DFT results

According to r²SCAN, ZrNbGe2Sb2 (P4mm) has an E_form of -0.51 eV atom⁻¹. At the r2SCAN+rVV10, from the optical spectrum level, ThSiS (I4/mmm) shows an intraband plasma frequency of 3.42 eV. At the r2SCAN+rVV10 with independent particles and HSE06's gap level, Sr₂AgPI₂ (P6₃/mmc) shows an electronic contribution to the relative permittivity at the independent-particle level of 5.83, a polarization anisotropy of the absorption onset of 1.52 eV, a theoretical maximum solar cell efficiency for a film 500 nm thick of 28.6 % and a linear absorption coefficient at a wavelength of 589 nm of 6.27 per μm. According to r²SCAN, ZrO₂ (Pbcm) has a D_calc of 6.13 g/cc, an energy relative to the most stable decomposition products of 64 meV/atom and a cohesive energy per atom of 7.47 eV atom⁻¹. Experimentally, ZrO2 (monoclinic, P21/c) has a density of 5.7 g/cm³ (given as specific gravity) and a cohesive energy of 7.562 eV per atom (0 K). According to PBEsol, quasi-harmonic to first order, LaRu₂P₂ (I4/mmm) has an αL (directional mean, 300 K, PBEsol) of 5.9 ×10⁻⁶ K⁻¹, a mean linear CTE (300–1000 K, PBEsol) of 6.4 ×10⁻⁶ K⁻¹ and an average Grüneisen parameter at 300 K (PBEsol) of 0.84. According to r²SCAN, LuZrO₃I (C2/m) has a static k value of 14.2. According to the Bethe-Salpeter equation (on r2SCAN's bands), MgMoO4 (Cmcm) (gap: G0W0) has a Bethe-Salpeter binding energy Eb of the first singlet exciton of 2.036 eV, an energy difference ΔE between the first non-dark singlet state and the lowest singlet state of 2 meV and an energy of the lowest singlet exciton relative to the lowest triplet of 514.5 meV. According to r²SCAN, LiNbO3-type ZnTiO3 (R3c) has a hydrostatic piezoelectric charge coefficient of 8.8 pC/N, a minimum principal piezoelectric strain coefficient for a field along the polar axis of -1.1 pC/N, a maximum shear piezoelectric coefficient of 38.4 pC/N and a maximum thickness-shear electromechanical coupling coefficient k² of 18.6 %. According to r2SCAN+rVV10, Ba₃PI₃ (Pm3̄m) has an E_form of -1.77 eV atom⁻¹. According to r²SCAN, pyrochlore Pb₂Nd₂O₇ (remark: 4f moments left out) has a magnetic moment of 0.00 μB/atom. At the HSE06 level, TlBaInF₆ (F4̄3m) shows an E_form of -2.84 eV atom⁻¹. At the r2SCAN+rVV10 level, GaSn2TaO6 (R3) shows a D_calc of 6.19 g/cc, an energy relative to the most stable decomposition products of 74 meV/atom and a cohesive energy per atom of 5.70 eV atom⁻¹. According to r2SCAN+rVV10 with independent particles and HSE06's gap, at 589 nm, KAuTe (Pmma) (gap: HSE06, wavelength: 589, thickness: 500) has a n at 589 nm (for ħω < direct Eg) of 2.65 and a birefringence at 589 nm (if below the direct band gap) of 0.974. According to a calculation of masses (PBEsol's bands fitted to HSE06's, with spin-orbit coupling), trigonal Mg₃As₂ (carriers: holes) has an average hole effective mass (HSE06) of 0.31 m₀, a minimum effective mass of holes over all directions at the HSE06 level of 0.13 m₀, a maximum effective mass of holes over all directions with the HSE06 hybrid functional of 1.17 m₀, a valence-band DOS effective mass md* from HSE06 of 0.50 m₀, an assured HSE06 hole DOS effective mass of 0.50 m₀ and a valence band complexity factor Nv*K* from HSE06 of 2.1. According to r2SCAN+rVV10 with independent particles and HSE06's gap, at long wavelengths, LiMo₂Te₄F (P6₃/mmc) has a long-wavelength birefringence in the independent-particle approximation of 0.798 and a static refractive index in the independent-particle approximation of 3.48. According to r2SCAN+rVV10, KGeI₃ (Pnma) has a static k value of 52.1. At the linear response in PBEsol level, LiY₂Ga (Fm3̄m) shows an EPC constant λ of 0.14. According to PBEsol, CaLa₃Si₄ (Amm2) has a room-temperature resistivity of 78.2 μΩ·cm. At the r2SCAN+rVV10 level, SrAsBr (P2₁/m) shows a D_calc of 4.92 g/cc, an energy relative to the most stable decomposition products of -27 meV/atom and a cohesive energy per atom of 3.87 eV atom⁻¹. According to PBEsol, Reuss's bound at 300 K, LiTlI2 (I4/mcm) has a BR (300 K, PBEsol) of 17 GPa. According to HSE06, matlockite (PbClF) has a computed Eg (direct) of 4.63 eV. Experimentally, it has an optical gap of 4.59 eV (single crystal, transmission edge). According to r2SCAN+rVV10, K₂(BH₄)Cl (P4̄m2) has an average volume per atom of 16.4 Å³/atom. According to r2SCAN+rVV10, HgZnS₂ (Pmc2₁) has an average volume per atom of 22.2 Å³/atom. According to optB86b-vdW, Pb₃Ti₂Br₄ (P3̄m1) has a magnetic moment of 0.00 μB/atom. According to r2SCAN+rVV10, PtZrSe₄ (P3̄m1) has an average volume per atom of 24.2 Å³/atom. According to r2SCAN+rVV10, Tl₄SiS₄ (P2₁/c) has a computed bandgap of 2.19 eV. As measured, Tl4SiS4 (phase not stated) has a band gap of 2.2 eV. At the r²SCAN level, layered LiNbO₂ shows an E_form of -2.61 eV atom⁻¹. According to r²SCAN, CaCdZnP₂ (P2₁/m) has a largest principal effective mass of holes of 0.72 m₀, a VB1–VB2 splitting at the VBM of 0.04 eV, a minimum energy separation to the next conduction band for states near the CBM of 0.49 eV, a minimum VB1–VB2 splitting over states near the VBM of 0.00 eV and a mean effective mass m* of the heavier charge carrier of 0.41 m₀. According to r2SCAN+rVV10, LiMgCl3 (R3) has a magnetic moment of 0.00 μB/atom. At the phonons alone in r2SCAN, at 300 K level, Nb₄AlGeC₂ (P6̄m2) shows a r2SCAN electron mean free path at 300 K of 9.3 nm. At the r²SCAN level, ReB2-type RuB₂ (P6₃/mmc) shows a D_calc of 7.63 g/cc, an energy relative to the most stable decomposition products of 16 meV/atom and a DOS at the Fermi level of 0.38 per eV per atom. In the lab, RuB2 (Pmmn) shows a density of 7.567 g/cm³ (X-ray). According to HSE06, Mg₃TeO₆ (R3) has a magnetic moment of 0.00 μB/atom.